formula & symmetry & case & theory & remark & result & experiment \\
\hline
cubic Ca6AuSiN2 & #225 & - & MACE-MPA-0 (machine-learned potential) & without LO-TO splitting & maximum zone-center phonon frequency (no LO-TO splitting) 352 cm⁻¹ & - \\
tetragonal MnCo2Pd & #99 & - & GGA-PBE & - & magnetic moment 1.85 μ_B/atom & - \\
AgNiAl2 & R3m & - & PET-OMat-S (machine-learned potential) & - & volume per atom 15.0 Å³ per atom & - \\
monoclinic Na5LiF6 & #12 & -1% [100] uniaxial strain & HSE06@PBE & - & calculated band gap 8.50 eV & - \\
cubic barium yttrium niobate (Ba2YNbO6) & #225 & - & PET-OMAD-S (machine-learned potential) & - & polycrystalline longitudinal sound velocity 6.279 km/s; aggregate shear-wave velocity VS 3.544 km/s; elastic-constant Debye temperature TD 476.9 K & - \\
hexagonal YMg2 & #191 & - & PET-MAD-S 1.6 (machine-learned potential) & - & volume per atom 26.5 Å³ per atom & YMg2 (P63/mmc): volume 25.65 Å³/atom (diffraction) \\
CoPd & P-6m2 & on the lattice of CoAg & GGA-PBEsol & - & magnetic moment 1.14 μ_B/atom & unstrained CoPd (alloy, Fm-3m): saturation moment per atom 1.165 μB (magnetic induction) \\
gallium(III) antimonide (GaSb) & - & - & PBE0 & - & calculated min. direct gap 1.772 eV & band gap 0.8 eV (80 K, optical absorption edge) \\
rhombohedral HgIn & #166 & (0001) biaxial strain, ε∥ = +2.4%, ε⊥ = 0 & GGA-PBEsol & - & electronic DOS in a window of about ±0.2 eV centered on the Fermi energy 0.427 states/eV per atom; average vF 12.41 10⁵ m/s; average of the two in-plane principal stresses (tension taken as positive) 1.764 GPa & - \\
trigonal In3B5N8 & #156 & - & LDA & - & electronic DOS in a window of about ±0.4 eV centered on the Fermi energy 0.253 states/eV per atom & - \\
monoclinic CdHg5Te6 & #6 & - & Stillinger-Weber (force field) & - & compression modulus 42 GPa & - \\
TiNbRu2 & Fm-3m & - & PW91 & doubtful & electronic DOS in a window of about ±0.2 eV centered on the Fermi energy 0.843 states/eV per atom & - \\